Calculations on monoclinic In4SSeTe4 (Pm, No. 6) with rVV10 yield a lowest optical-branch frequency at the BZ center (negative for an imaginary mode) of 11.92 cm-1.
Calculations on orthorhombic Fe2PtPd (Cmmm, No. 65) with BLYP yield a net spin moment of 1.7 μ_B/atom.
With PET-MAD-S 1.6 (machine-learned potential), we obtain for orthorhombic KZrF5 (Immm, No. 71) a formation energy per atom of -3.8 eV atom⁻¹.
Calculations on L12 Pt3In (+3.6% uniaxial strain along [001]) with HSE (remark: doubtful) yield a strain energy per atom of 10.76 meV per atom.
Calculations on tetragonal LiYF4 (P4/mmm, No. 123) with r²SCAN yield a harmonic average of the effective mass of holes over crystal directions of 2.388 m₀.
With rVV10, we obtain for trigonal TiZrSe3Te (P3m1, No. 156) a bulk modulus of 34 GPa.
Calculations on trigonal Mg2Zn4S3Te3 (P3m1, No. 156) with SG4 yield a mean atomic volume of 25 A^3/atom.
Calculations on rhombohedral CrSiTe3 (R-3, No. 148) with rVV10 yield a mean atomic volume of 28 A^3/atom.
With WC, we obtain for tetragonal K2MoOF5 (I4mm, No. 107) a net spin moment of 0.1 μ_B/atom.
Calculations on A15 Nb3Ge (Pm-3n) (-1.5% uniaxial strain along [001]) with WC yield a density of states within about 0.2 eV of the Fermi energy of 1.357 states/eV per atom, a strain energy per atom of 2.113 meV per atom and an axial stress under uniaxial loading (tensile positive) of -3.590 GPa.
With MACE-MPA-0 (machine-learned potential), we obtain for orthorhombic V3Mo (Cmcm, No. 63) (remark: without LO-TO splitting) a highest phonon wavenumber at q = 0 (without LO–TO splitting) of 286 cm-1.
In the lab, unstrained ZnTiO3 (R3c) shows a = 5.095, c = 13.718 Å (powder X-ray diffraction). In the lab, unstrained ZnTiO3 (R-3) shows a density of 5.16 g/cm³. With r²SCAN, we obtain for LN-type ZnTiO3 (-4.5% uniaxial strain along [0001]) a cell parameter a of 5.140 Å, a cell parameter along the c axis of 13.13 Å, a density ρ of 5.346 g cm⁻³, a mean distance to the closest neighbouring atom of 1.892 Å, a smallest first-neighbour distance of titanium of 1.866 Å and a maximum first-shell bond length around titanium of 1.866 Å.